Computed values

| Crystal | Space group | Case | Functional | Remark | Result | experiment |
|---|---|---|---|---|---|---|
| trigonal SiSn | P-3m1, No. 164 | - | RPBE | doubtful: it includes the strain energy of another functional's geometry | formation energy 0.20 eV per atom | - |
| cubic YAl₃N₄ | Pm-3m, No. 221 | - | DFT (LDA) | - | density ρ 4.652 g/cm³; avg. NN distance r_NN 2.160 angstrom; lattice parameter a 4.320 angstrom; mean Al-site bond distance (CN = 6) 2.160 angstrom | - |
| orthorhombic CaSbBr | Fmmm, No. 69 | - | DFT-PBE | - | calculated electronic band gap 0.00 eV | - |
| NaZn2 | Fd-3m | at 2.5 GPa | DFT-PBEsol | doubtful | electronic DOS in a window of about ±0.2 eV centered on the Fermi energy 0.300 states/eV per atom | - |
| rhombohedral Sr₂LaRuO₆ | R-3, No. 148 | - | MACE-MPA-0 (machine-learned potential) | not the ground state; without LO-TO splitting | highest-frequency Γ mode without LO–TO splitting 691 cm^-1 | - |
| CsCl-type ScAg | - | - | DFT-PBE | - | electronic DOS in a window of about ±0.2 eV centered on the Fermi energy 0.841 states/eV per atom; ⟨v_F⟩ 4.415 10⁵ m/s | - |
| rhombohedral Mn₂NiCuSb₂ | R3m, No. 160 | - | DFT-PBEsol | - | lattice parameter a 4.177 angstrom; length of lattice vector c 20.48 angstrom; density ρ 7.655 g/cm³; avg. NN distance r_NN 2.529 angstrom; distance from antimony to the closest atom in its first coordination shell 2.521 angstrom; maximum first-shell Sb–neighbour separation r_max 2.951 angstrom | - |
| rhombohedral CrGaO₃ | R32, No. 155 | - | DFT-PBE | - | calculated electronic band gap 2.05 eV | - |
| rhombohedral Al₂TeSe | R3m, No. 160 | - | PBE+D3(BJ) | - | density ρ 3.941 g/cm³; avg. NN distance r_NN 2.550 angstrom; lattice parameter a 3.904 angstrom; mean Al-site bond distance (CN = 4) 2.565 angstrom | - |
| orthorhombic AuSn₂ | Pbca, No. 61 | -1.5% biaxial strain in the (001) plane | PET-MAD-S 1.6 (machine-learned potential) | - | volume 25.1 A^3/atom | unstrained AuSn2 (Pbca): volume = 23.88 Å³/atom (diffraction) |
| monoclinic Mg₅ZnO₆ | C2/m, No. 12 | -1.2% uniaxial strain along [100] | DFT-PBEsol | - | maximum first-shell Zn–neighbour separation r_max 2.143 angstrom; mean transverse strain ε_trans 0.316 % | - |
| germanium(II) selenide | - | two-dimensional structure | DFT-HSE06 | - | calculated lowest direct band-gap energy E_dir 1.547 eV | - |
| trigonal elemental selenium | P3₁21, No. 152 | +2.4% biaxial strain in the (0001) plane | revPBE+D3(BJ) | - | softest optical mode frequency at q = 0 (negative if unstable) 131.0 cm^-1 | - |
| orthorhombic GaAlO₃ | Pmn2₁, No. 31 | -1% biaxial strain in the (001) plane | DFT-PBE | doubtful | m_h* (harmonic average over directions) 2.734 m₀ | - |
| tetragonal BNT | P4/mmm, No. 123 | - | DFT-PBEsol | doubtful | conduction-band effective mass 0.67 m₀ | - |
| trigonal PbSiC₂ | P3m1, No. 156 | P3m1 order with 38% unlike pairs | PET-OMat-S (machine-learned potential) | - | energy relative to the P63mc ordering 9.810 meV atom⁻¹ | - |
| CoRuSi2 | P4mm | at 12 GPa | PET-MAD-S 1.6 (machine-learned potential) | - | volume 11.4 A^3/atom | - |
| chalcopyrite zinc germanium diarsenide | I-42d, No. 122 | -3% uniaxial strain along [001] | DFT-PBE | - | volume 23.3 A^3/atom | unstrained ZnGeAs2 (I-42d): volume = 22.40 Å³/atom (diffraction) |
| orthorhombic AuAg₈In₂Sb | Amm2, No. 38 | -0.8% biaxial strain in the (001) plane | DFT-PBEsol | - | electronic DOS in a window of about ±0.4 eV centered on the Fermi energy 0.293 states/eV per atom; E(ε) − E(0) 0.937 meV atom⁻¹; mean in-plane stress σ_∥ (positive = tensile) -1.050 GPa | - |
| cubic Ce₂ZnZrO₆ | Fm-3m, No. 225 | - | DFT-PBE | - | density ρ 6.606 g/cm³; avg. NN distance r_NN 2.192 angstrom; lattice parameter a 8.122 angstrom; mean Zn-site bond distance (CN = 6) 2.019 angstrom | - |
| Sb | R-3m | started as P21/m | DFT-PBE | doubtful | electronic DOS in a window of about ±0.4 eV centered on the Fermi energy 0.468 states/eV per atom | - |
| hexagonal SrZn₅ | P6/mmm, No. 191 | on the lattice of CaZn5 | PW91 | - | calculated electronic band gap 0.00 eV | - |
| orthorhombic InCuO | Cmme, No. 67 | - | DFT-PBEsol | doubtful: the average over energy may be far from the value at the Fermi level itself, and can even change the other way | electronic DOS in a window of about ±0.4 eV centered on the Fermi energy 0.163 states/eV per atom | - |
| indium monoarsenide | - | -3% biaxial strain in the (001) plane, other dimensions held | revPBE+D3(BJ) | doubtful: the smearing may have much effect on the result | softest optical mode frequency at q = 0 (negative if unstable) 233.7 cm^-1 | - |
| monoclinic TiSn₃S₆Se₂ | Cm, No. 8 | -2.4% biaxial strain in the (001) plane | DFT-PBEsol | - | lattice parameter a 12.07 angstrom; b-axis length 7.329 angstrom; length of lattice vector c 7.186 angstrom; density ρ 4.679 g/cm³; avg. NN distance r_NN 2.500 angstrom; distance from sulfur to the closest atom in its first coordination shell 2.380 angstrom | - |
| In4Ga3P3Sb4 | Cm | at 1.5 GPa | DFT-PBEsol | - | volume 27.1 A^3/atom | - |
| monoclinic yttrium orthoniobate | P2₁/c, No. 14 | - | DFT-PBEsol | - | volume 13.0 A^3/atom | YNbO4 (C2/c): volume = 12.22 Å³/atom (diffraction) |
| eta-Cu₂In | P6₃/mmc, No. 194 | on the lattice of Ni2In | DFT-PBE | - | avg. NN distance r_NN 2.535 angstrom; average distance from the Cu site to its first coordination shell 2.746 angstrom | - |
| rhombohedral V₂Fe₃CoGa₂ | R3m, No. 160 | - | MACE-MPA-0 (machine-learned potential) | - | volume 11.9 A^3/atom | - |
| orthorhombic MgZn₂HgSe₄ | Pmm2, No. 25 | -0.5% biaxial strain in the (001) plane | DFT-PBE | - | lattice parameter a 4.160 angstrom; b-axis length 8.290 angstrom; length of lattice vector c 6.024 angstrom; density ρ 5.368 g/cm³; avg. NN distance r_NN 2.530 angstrom; distance from magnesium to the closest atom in its first coordination shell 2.583 angstrom | - |
| hexagonal Rb₆AuCuO₂ | P-6m2, No. 187 | - | r2SCAN0 | - | calculated electronic band gap 2.82 eV | - |
| trigonal VReS₃Se | P3m1, No. 156 | - | rSCAN | - | electronic DOS in a window of about ±0.2 eV centered on the Fermi energy 0.487 states/eV per atom; electron spin polarization in an energy window around E_F -5.47 %; maximum atom-resolved spin moment 0.819 μB | - |